Computed values

1. L10 MnGa (space group P4/mmm): CHGNet 0.3.0 (machine-learned potential) volume 13.6 Å3/atom
2. GaAlO3 (space group #161): SevenNet-l3i5+D3(BJ) (machine-learned potential) volume 9.2 Å3/atom
3. YCu2 (space group #74): r²SCAN volume 17.6 Å3/atom [expt.: volume 18.07 Å³/atom (diffraction)]
4. tetragonal BaNi2As2 (space group #139): PET-OMat-S (machine-learned potential) volume 20.3 Å3/atom
5. rubidium hexafluorostannate (space group #164): SevenNet-l3i5 (machine-learned potential) volume 18.2 Å3/atom
6. ZrGe2O6 (space group #21): MACE-MPA-0 (machine-learned potential) volume 19.9 Å3/atom
7. NiVTe4 (space group P21/m): GGA-PBEsol volume 23.7 Å3/atom
8. ZrV2H4 (space group #88): optB86b-vdW volume 8.3 Å3/atom